compound	symmetry	system	theory	remark	result	measured
wurtzite InP	P63mc	-	GW (G0W0@PBE)	-	computed smallest direct gap 1.055 eV	InP (P63mc): band gap = 1.42 eV (nanostructure, 300 K, photoluminescence)
Ti	P6/mmm	-	PBEsol	-	volume 16.5 Å³/atom	Ti (P63/mmc): volume = 17.66 Å³/atom (diffraction)
B2 YRh	Pm-3m	-2.25% uniaxial strain along [001], other dimensions held	LDA	-	lowest optical phonon at the zone centre (negative if imaginary) 155.8 cm⁻¹	-
Al₄CuPd	P4/mmm	-	PBE	doubtful	density of states within about 0.2 eV of the Fermi level 0.628 states/eV per atom	-
NaCsCl₂	R3̄m	-	PBE	-	volume 32.4 Å³/atom	-
HfTaSe4	-	sheet, -2% uniaxial strain in its plane, at right angles to a shortest lattice vector	PBEsol	-	density of states within about 0.2 eV of the Fermi level 0.374 states/eV per atom	-
Al₂FeRu	P4/mmm	at a pressure of 4 GPa	r²SCAN	doubtful	largest spin moment on one atom 1.963 μB	-
PbSrP	P6̄m2	-	PET-OMat-S (machine-learned potential)	-	volume 29.8 Å³/atom	-
SnMoS4	-	sheet	PBE	-	formation energy -0.30 eV/atom	-
AlB₃N₃P	Imm2	-	PBE	-	computed band gap 1.21 eV	-
MnTe	P6₃/mmc	at a pressure of 1 GPa	PBEsol	-	computed band gap 0.00 eV	MnTe (hexagonal, P63/mmc) at ambient pressure: optical gap = 1.35 eV (80 K, optical absorption)
Pt₄GeSi₃	Pm	-	PBE	doubtful: it includes the strain energy of another functional's geometry	formation energy -0.60 eV/atom	-
InYN₂	I4₁/amd	-	PBE	-	computed smallest direct gap 1.278 eV	-
MgCsF₃	Pm3̄m	(001) in-plane biaxial strain of +1.6%	PBEsol	without LO-TO splitting	highest zone-center phonon 349 cm-1	-
In₁₂Hg₄Fe₇Pr₂	Cmmm	-	PBE	-	lattice constant a 12.38 Å; lattice constant b 20.10 Å; lattice constant c 4.409 Å	-
LaScO₃	R32	-	HSE06	-	computed band gap 5.37 eV	LaScO3 (Pnma): band gap = 6.0 eV (onset of optical conductivity)
SnPb₄S₂Te₃	C2/m	-	r²SCAN	doubtful: it includes the strain energy of another functional's geometry	formation energy -0.48 eV/atom	-
MoAg	Cmmm	+2.25% shear strain between [010] and [100]	PET-MAD-S 1.6 (machine-learned potential)	without LO-TO splitting	highest zone-center phonon 183 cm-1	-
AgAlSTe	Pmm2	-	r²SCAN	doubtful	lattice constant c 5.877 Å	-
B3 ZnO	-	-	PW91	-	volume 12.2 Å³/atom	ZnO (P63mc): volume = 11.90 Å³/atom (298 K, diffraction)
NbTiC₂	P4/mmm	-	r²SCAN	-	volume 10.7 Å³/atom	-
CaB2SnO6	R-3	-1% biaxial strain in the (10-10) plane	PBE	-	lattice constant c 16.18 Å; density 4.074 g/cm³; mean distance to the nearest neighbour 1.553 Å; shortest distance from Sn to its first shell of neighbours 2.079 Å; longest distance from Sn to its first shell of neighbours 2.093 Å; strain normal to the (10-10) plane 0.666 %	unstrained CaB2SnO6 (nordenskioldine, dolomite type, R-3): a = 4.857, c = 16.066 Å; unstrained CaB2SnO6 (nordenskiöldine, R-3): density = 4.2 g/cm³
4H-ZnS	-	initial space group P63mc, form 2	r²SCAN	-	energy relative to the P63mc (form 1) structure 0.59 meV/atom	-
Pb₂RbPBr₂	P6̄m2	(0001) in-plane biaxial strain of -2%	PBEsol	-	volume 30.5 Å³/atom	-
AgCo	Cmmm	-	PET-OMat-S (machine-learned potential)	-	lowest optical phonon at the zone centre (negative if imaginary) -58.85 cm⁻¹	-
MnIrAl2	P4/mmm	on the lattice of MnNiAl2	rVV10	-	density of states within about 0.2 eV of the Fermi level 0.508 states/eV per atom; mean Fermi velocity 4.577 10⁵ m/s; spin polarisation near the Fermi level -65.34 %; largest spin moment on one atom 1.434 μB	-
MnCl2	C2/m	-3% biaxial strain in the (001) plane	HSE06	-	computed band gap 4.63 eV	-
Zr₂LaKO₆	Amm2	-	WC	-	electron effective mass 0.60 m_e	-
AlInO₃	I4/mcm	-	LDA	-	electron effective mass 0.20 m_e	-
Ga₄InN₅	I4̄	-	PBEsol	-	hole mass (harmonic mean over directions) 0.286 m_e; shear modulus (Hill average) 92.35 GPa; Young's modulus (Hill average) 235.7 GPa; elastic constant C11 275.1 GPa; elastic constant C12 110.4 GPa	-
WSeS	-	sheet, +1.5% uniaxial strain along a shortest lattice vector	PBE	-	hole mass (harmonic mean over directions) 0.432 m_e; energy relative to the unstrained cell 2.519 meV/atom; uniaxial stress, positive in tension 1.808 N/m	-
Ga₄TeSe₃	P2/m	(001) in-plane biaxial strain of +4.5%	PBE+D3(BJ)	-	volume 27.5 Å³/atom	-